Calculated properties

| Crystal | Symmetry | System | Theory | Remark | Result | expt. |
|---|---|---|---|---|---|---|
| tetragonal Hf₄AuIn₃ | #139 | - | PBEsol | - | D(E) averaged from about 0.2 eV below to about 0.2 eV above E_F 0.721 states/eV per atom | - |
| tetragonal CrPd₃ | #139 | (001) plane strained biaxially by -0.8% | PBEsol | - | magnetic moment per atom 0.65 μ_B/atom | - |
| Co3NiCu2 | P4mm | - | r2SCAN-L | - | D(E) averaged from about 0.2 eV below to about 0.2 eV above E_F 0.881 states/eV per atom; spin polarization ratio near the Fermi energy -65.28 %; largest atomic spin magnetic moment 1.750 μB | - |
| monoclinic InBiS₂ | #12 | - | PET-OMat-S (machine-learned potential) | - | volume 27.7 Å3/atom | - |
| hexagonal AlPO₄ | #181 | (0001) plane strained biaxially by +1% | r2SCAN | - | strain along the (0001) plane normal -1.277 % | - |
| CrMoAs2 | Pmc21 | at 12 GPa | CHGNet 0.3.0 (machine-learned potential) | - | volume 14.4 Å3/atom | - |
| cubic KSrHfNbO₆ | #216 | - | HSE06 | - | formation energy -3.11 eV/atom | - |
| cubic VMnFeIn | #216 | - | PBEsol | doubtful | mass density 8.814 g cm⁻³; avg. NN distance r_NN 2.567 Å; lattice parameter a 5.929 Å; avg. NN distance at the In site (8 neighbors) 2.567 Å | - |
| Pm2O3 | P-3m1 | - | vdW-DF-C09 | - | volume 14.9 Å3/atom | - |
| orthorhombic KHg₂F₅ | #71 | - | r2SCAN | doubtful | hole effective mass (harmonic mean over directions) 4.604 m₀ | - |
| orthorhombic Mn₂Ga₂AlIn | #25 | Pmm2 ordering, 100% unlike pairs | PET-OMat-S (machine-learned potential) | - | total-energy difference E − E(ordered Amm2) 2.640 meV per atom | - |
| trigonal NbW₂MoTe₈ | #156 | - | rVV10 | - | B_0 39 GPa | - |
| trigonal InHgGaF₆ | #149 | - | PET-MAD-S 1.6 (machine-learned potential) | - | modulus of rigidity (Hill average) 4.17 GPa; VRH Young's modulus 12.05 GPa; second-order elastic constant C11 70.59 GPa; second-order elastic constant C12 64.68 GPa; second-order elastic constant C13 26.44 GPa; second-order elastic constant C33 26.21 GPa | - |
| orthorhombic CsScTe₂ | #40 | - | HSE06 | - | mass density 3.473 g cm⁻³; avg. NN distance r_NN 3.063 Å; lattice parameter a 7.089 Å; b-axis lattice constant 14.65 Å; lattice parameter c 7.971 Å; avg. NN distance at the Sc site (4 neighbors) 2.781 Å | - |
| orthorhombic InAlPAs | #25 | - | HSE06@PBE | - | calculated smallest valence-to-conduction band gap at the same k-point 1.822 eV | - |
| cubic Ti₆NiAl | #200 | - | r2SCAN+rVV10 | - | volume 15.6 Å3/atom | - |
| tetragonal MnFe₂Pt₂Ni₅ | #99 | - | PET-OMat-S (machine-learned potential) | - | formation energy -0.06 eV/atom | - |
| tetragonal PbMg₄S₃Se₂ | #107 | - | PET-OMAD-S (machine-learned potential) | without LO-TO splitting | highest Γ-point phonon frequency 342 cm⁻¹ | - |
| orthorhombic FePbGe | #46 | at the lattice parameters of FeSnPb | PBEsol+DMFT | - | largest persistent d-electron local moment in the paramagnet 1.913 μB; largest instantaneous d-shell magnetic moment 2.394 μB; QP mass enhancement 4.999 | - |
| monoclinic ZrTiSe₄ | #10 | -2% axial strain in the [010] direction | rVV10 | - | volume 24.1 Å3/atom | unstrained ZrTiSe4 (P2/m): volume 23.13 Å³/atom (diffraction) |
| monoclinic C₂HgN₂Te₂ | #12 | - | HSE06+D3 | - | volume 27.0 Å3/atom | - |
| hexagonal UCo₆Ge₆ | #191 | +0.8% axial strain in the [112̄0] direction | PBEsol | - | total energy per atom referenced to zero strain 0.684 meV per atom; uniaxial normal stress (compression negative) 1.972 GPa | - |
| hexagonal PtAs | #194 | - | HISS+SOC | - | D(E) averaged from about 0.2 eV below to about 0.2 eV above E_F 0.313 states/eV per atom; average electron speed at the Fermi level 7.672 10⁵ m/s | - |
| triclinic La₂AgAuO₄ | #2 | - | r2SCAN-L | - | electron effective mass m* 0.65 m₀ | - |
| triclinic C₂₀H₁₈F₂N₂O₄ | #2 | - | rVV10 | - | frequency of the lowest Γ-point optical mode (negative values denote imaginary frequencies) 43.19 cm⁻¹ | - |
| rhombohedral BiAlBr₆ | #148 | - | PBEsol | doubtful | hole effective mass (harmonic mean over directions) 2.144 m₀ | - |
| Zr2TiPd2Ni2As4 | Pm | - | PBEsol | - | calculated bandgap 0.00 eV | - |
| SrPdSb2O6 | R3 | - | HSE06 | doubtful: it includes the strain energy of another functional's geometry | formation energy -1.19 eV/atom | - |
| rhombohedral HfZr₇C₄O | #160 | - | HSE06 | - | formation energy -1.16 eV/atom | - |
| CsCl-type CoSi | - | in the ferromagnetic phase | HSE06 | - | magnetic moment per atom 0.47 μ_B/atom | - |
| trigonal PbHfN₂O₈ | #147 | - | MACE-MPA-0 (machine-learned potential) | - | B_0 63 GPa | - |
| N | R-3c | - | r2SCAN+D4 | - | calculated smallest valence-to-conduction band gap at the same k-point 7.788 eV | N2 (Pa-3): optical gap 8.5 eV (film, 6 K, VUV absorption) |